Computed values

At the PBEsol level, ordered TaSi₀.₅Ge₀.₅ [P2/m, No. 10] shows a bulk modulus of 184 GPa.

At the LC-ωPBE level, Zn3Zr2TiN6 [P31m] shows a computed band gap E_g of 7.77 eV.

According to HSE06+D3(BJ), Sn4S6TeSe [Cm] has a V/N of 23.7 Å³/atom.

According to M08-SO, Sr2Bi2O7 [Imma] (+1% biaxial strain in the (010) plane, other dimensions held) has a computed band gap E_g of 3.95 eV.

According to rVV10, SiGeCl4 [Pmn21] (remark: without LO-TO splitting) has a highest optical phonon frequency at Γ of 572 cm^-1.

According to PBEsol, InBN₂ [P-4m2, No. 115] (remark: doubtful) has an average ε_∞ of 8.309 and a direction-averaged n(0) of 2.882.

According to r2SCAN, AgCu₂Al [I4/mmm, No. 139] has a bulk resistivity × MFP, basal plane of 7.571 10⁻¹⁶ Ω m² and a ρλ figure of merit for c-axis transport of 7.279 10⁻¹⁶ Ω m².

According to TASK, ottemannite (tin sesquisulfide) (+1.5% strain along [010], no Poisson relaxation) has a computed direct band gap of 1.615 eV.

According to PET-OMat-S (machine-learned potential), ZnSe (zinc selenide) [R3m, No. 160] (-2% biaxial strain parallel to (0001)) (remark: without LO-TO splitting) has a highest optical phonon frequency at Γ of 232 cm^-1. Experiment gives unstrained ZnSe (zinc blende, F-43m) a highest zone-centre phonon of 205 cm⁻¹ (powder, 300 K, Raman scattering).

According to rev-vdW-DF2, Nb₂Te [P4/nmm, No. 129] has a density of states within about 0.4 eV of the Fermi energy of 0.673 states/eV per atom.

According to SevenNet-0 (machine-learned potential), CuSiAsTe [R3m] (remark: without LO-TO splitting) has a highest optical phonon frequency at Γ of 312 cm^-1.

At the vdW-DF3-opt2 level, Rb₂SF₄Br₂ [I4/mmm, No. 139] shows an elastic tensor component C33 of 27.58 GPa, an elastic tensor component C44 of 1.48 GPa, a ν_H of 0.400, a polycrystalline longitudinal elastic wave velocity v_l of 2.644 km/s, a v_t (polycrystal) of 1.079 km/s and a Debye temperature Θ_D from the average sound velocity of 125.7 K.

According to HSE06, Ta₃MoSiP₃ [Amm2, No. 38] has a density of states within about 0.2 eV of the Fermi energy of 0.190 states/eV per atom.

At the r2SCAN level, AlInO2 [I4mm] shows a m_e* of 0.28 m_0.

According to SevenNet-0 (machine-learned potential), BaTeF₆ [Fm-3m, No. 225] has a V/N of 26.0 Å³/atom. Experiment gives BaTeF6 (Fdd2) a volume of 16.11 Å³/atom (diffraction).

At the r2SCAN level, ordered In₀.₂₅Al₀.₇₅N [Pm, No. 6] (under biaxial strain of +2% in the (010) plane, other dimensions fixed) shows an E_strain of 12.59 meV atom⁻¹ and a mean in-plane stress σ_∥ (positive = tensile) of 8.606 GPa.

According to PET-OMAD-S (machine-learned potential), RuRhGa2 [P4/mmm] has a V/N of 13.3 Å³/atom.

At the HSEsol level, LuCuSi [P6₃mc, No. 186] (+3% biaxial strain parallel to (0001)) shows a density of states within about 0.2 eV of the Fermi energy of 0.097 states/eV per atom, an E_strain of 21.14 meV atom⁻¹ and a mean in-plane stress σ_∥ (positive = tensile) of 6.530 GPa.

According to r2SCAN, Zn4SnTe5 [R-3m] has a density of states within about 0.2 eV of the Fermi energy of 0.154 states/eV per atom.

According to HSEsol, cubic rhenium trioxide [Pm-3m, No. 221] (P = 12 GPa) has a frequency of the lowest Γ-point optical mode (negative values denote imaginary frequencies) of 392.2 cm^-1.

At the HISS level, rhombohedral barium titanate [R3m, No. 160] (+0.8% biaxial strain parallel to (11-20)) shows a computed direct band gap of 5.149 eV. Measurements on unstrained BaTiO3 (tetragonal, P4mm) find a smallest direct gap of 3.05 eV (single crystal, 298 K, from k^2 extrapolation, optical absorption edge).

According to WC, Nb₂MoCN₂ [Amm2, No. 38] has a density of states within about 0.4 eV of the Fermi energy of 0.227 states/eV per atom.

According to optB88-vdW, Ta₃Ir₆Cu₂Au [Immm, No. 71] (remark: doubtful: it includes the strain energy of another functional's geometry) has a mixing energy relative to TaIr₂Cu and TaIr₂Au in the I4/mmm structure of 1.252 meV atom⁻¹.

At the PET-MAD-S 1.6 (machine-learned potential) level, BaPt3B2 [P6/mmm] shows a formation energy per atom of -0.45 eV/atom.

At the PET-OMat-S (machine-learned potential) level, Ba₆Se₃TeS₂ [C2/m, No. 12] (-2% biaxial strain parallel to (001)) shows an E_strain of 7.132 meV atom⁻¹ and a mean in-plane stress σ_∥ (positive = tensile) of -1.570 GPa.

According to HSE06, MnCoNiZn [F-43m] (remark: doubtful) has a Voigt–Reuss–Hill shear modulus of 58.50 GPa, a Hill Young's modulus E_H of 148.6 GPa, an elastic tensor component C11 of 145.7 GPa, an elastic tensor component C12 of 88.52 GPa, an elastic tensor component C44 of 94.07 GPa and a ν_H of 0.270.

At the PBEsol level, In₂As [P6₃/mmc, No. 194] shows a frequency of the lowest Γ-point optical mode (negative values denote imaginary frequencies) of -55.58 cm^-1.

According to r2SCAN, WC-type molybdenum monocarbide (-2% biaxial strain parallel to (0001)) has a frequency of the lowest Γ-point optical mode (negative values denote imaginary frequencies) of 527.3 cm^-1.

At the PBEsol level, Ni₆Ge₂Si [P-62m, No. 189] shows a ρ(300 K) of 17.3 μΩ-cm.

At the PBEsol level, ordered In₀.₂Al₀.₈P [I-4, No. 82] shows a formation energy per atom of -0.50 eV/atom.

At the HSE06 level, Ir2CuZn [P4mm] (+1.5% uniaxial strain along [100]) shows a computed band gap E_g of 0.00 eV.

According to r2SCAN, KLiMg₂Bi₂ [P4mm, No. 99] has a formation energy per atom of -0.52 eV/atom.